First-principles data

* monoclinic Hf2TiCu4Si4 (hafnium titanium copper silicide) in C2/m, monoclinic: DFT-PBEsol density of states N(E) averaged over approximately EF ± 0.4 eV 0.436 states/eV per atom
* rhombohedral Co-Pd compound Co4Pd in R-3m, rhombohedral: SevenNet-l3i5 (machine-learned potential) (remark: without LO-TO splitting) highest phonon wavenumber at q = 0 (without LO–TO splitting) 314 cm⁻¹
* monoclinic In6GaAs5Sb2 in Cm, monoclinic, neutral In vacancy (VIn) (site 6 of 6), 42-atom cell, from the pure elements: PET-OMat-S (machine-learned potential) defect formation enthalpy ΔHf 1.3 eV
* LaNiCuSi2 in I-4m2, (100) surface, 4.1 Å film: DFT-HSE06 (remark: doubtful: it includes the strain energy of another functional's geometry) γ_surf 1.5 J m-2
* tetragonal V-Cr-Ru compound V3Cr2Ru (101) in P4/mmm, tetragonal, 8.3 Å film: DFT (LDA) (remark: doubtful: it includes the strain energy of another functional's geometry) γ_surf 3.7 J m-2
* TiFeTe in F-43m, Cl substituting for Te, 1 in 16: DFT-PBEsol (remark: doubtful: the moment doesn't fit the electron count, so bands are partly filled on this k-mesh) net spin magnetisation per cell 0.556 μB, largest on-site spin moment 0.050 μB
* orthorhombic Zr3TiO8 (zirconium titanium oxide) in Cmmm, orthorhombic: DFT-HSE06 computed direct band gap 4.360 eV
* hexagonal iron in P6/mmm, hexagonal: DFT-r2SCAN (remark: doubtful: it relaxed to a cell whose proportions differ from the given one's by over 8%) mean atomic volume 12 A^3/atom [measured: Fe (Im-3m): volume = 11.78 Å³/atom (diffraction)]
* rhombohedral calcium stannate in R-3, rhombohedral, Nb dopant on a Sn site (NbSn), 1 in 8: DFT-PBEsol (remark: doubtful: the cell isn't fully relaxed) net spin magnetisation per cell 0.481 μB, largest on-site spin moment 0.156 μB
* rhombohedral TlCoF6 (thallium cobalt fluoride) in R-3, rhombohedral: DFT-r2SCAN (remark: doubtful: the run may have ended in a false, metastable or unconverged electronic or spin state) density of states N(E) averaged over approximately EF ± 0.4 eV 0.337 states/eV per atom, spin polarisation near the Fermi level -99.85 %
* orthorhombic HfTi2VO8 (hafnium titanium vanadium oxide) in Immm, orthorhombic, (001)-oriented surface, 9.9 Å film: DFT-HSE06 (remark: doubtful: it includes the strain energy of another functional's geometry) γ_surf 0.8 J m-2
* tetragonal Hf-Zr-Ag compound HfZrAg2 (110) in P4mm, tetragonal, 12.1 Å film: DFT-HSE06 density of states N(E) averaged over approximately EF ± 0.2 eV 0.496 states/eV per atom
* Sc2MoO6 in P42/mnm, neutral Mo vacancy, 36-atom cell: r2SCAN+D3(BJ) net spin magnetisation per cell 2 μB, largest on-site spin moment 0.798 μB
* LaRu2AlO6 in Pmn21, (010) surface, 11.1 Å film: DFT-HSE06 (remark: doubtful) computed band gap Eg 0.4 eV
* Sc5Pd4Au in P4/mmm, (101) surface, 12.8 Å film: HSE12 vacuum work function 3.6 eV
* triclinic Al5Ga3Ge4O20 in P1, triclinic: DFT-HSE06 computed band gap Eg 5.2 eV